Calculated properties

ordered HgTe₀.₅S₀.₅ (I-42d, no. 122) by HSE -> calculated energy gap 0.00 eV
RaGaSiH (P3m1, no. 156) by HSE -> calculated energy gap 1.08 eV
Na2Ti2Si2O9 (Pbcn) by HSE -> calculated energy gap 5.14 eV
Zn₂NCl (Pna2₁, no. 33) by HSE -> calculated energy gap 3.51 eV; vs measured: band gap = 3.21 eV
ThHf(CN₂)N₂ (Cmcm, no. 63) by HSE -> calculated energy gap 2.71 eV
tsumoite (BiTe) by GGA-PBEsol -> calculated energy gap 0.00 eV
Na2PdCl4 (C2/m) by DD-r2SCANH with spin-orbit coupling -> calculated energy gap 4.43 eV
Hg₃Se₂Br₂ (P-4m2, no. 115) by HSE -> calculated energy gap 0.82 eV; vs measured: Hg3Se2Br2 (phase not stated): band gap = 2.22 eV